Calculated properties

GW (G0W0@PBEsol) gives NaLiO in F-43m, cubic a calculated bandgap of 5.11 eV.

WC gives wurtzite zinc telluride(10-10) surface in P6_3mc, hexagonal (d_slab = 15.1 Å) a calculated bandgap of 1.43 eV. In experiments on ZnTe (P63mc), the band gap is 2.3 eV (nanostructure, micro-photoluminescence of single nanowires at room temperature).

HSE06@PBE gives CsKAg4Cl4IBr in Pm, monoclinic a calculated bandgap of 3.38 eV.

GGA-PBE predicts that the (001) surface of GeSiN2O in P21 (9.6 Å film) has a calculated bandgap of 2.70 eV.